Tersoff (force field) run on zinc-blende gallium arsenide (F-43m, no. 216), (110)-plane biaxial strain: +2%, cell clamped out of plane (remark: without LO-TO splitting) finished: top optical phonon = 332 cm-1; vs experimental value: unstrained GaAs (F-43m): highest zone-centre phonon 269.1 cm⁻¹ (polycrystal, 295 K, micro-Raman)
r²SCAN run on CuCo8NbTi2 (Pmm2, no. 25), (001)-plane biaxial strain: -2% finished: lattice constant a = 4.534 Å, lattice constant b = 4.539 Å, lattice constant c = 6.702 Å, density = 8.711 g/cm³, mean distance to the nearest neighbour = 2.382 Å, shortest distance from Co to its first shell of neighbours = 2.233 Å
DFT-LDA run on sodium bismuth titanate (P4mm, no. 99), at 8 GPa (remark: doubtful) finished: hole mass (harmonic mean over directions) = 1.491 m_e
GGA-PBE run on ordered PbS0.2Te0.8 (I4/mmm, no. 139) finished: elastic Debye temperature = 177.6 K
DFT-LDA run on rutile-type palladium(II) fluoride finished: density of states within about 0.2 eV of the Fermi level = 0.739 states/eV per atom
vdW-DF-cx run on ordered Ge0.25Sn0.75O (P4mm, no. 99) finished: hole mass (harmonic mean over directions) = 1.712 m_e
SCAN run on NbFeS2Te2 (P-6m2, no. 187) (remark: doubtful: it includes the strain energy of another functional's geometry) finished: energy of formation = -0.30 eV/atom
PET-OMAD-S (machine-learned potential) run on ordered W0.5Mo0.5N (Pmm2, no. 25) (remark: without LO-TO splitting) finished: top optical phonon = 536 cm-1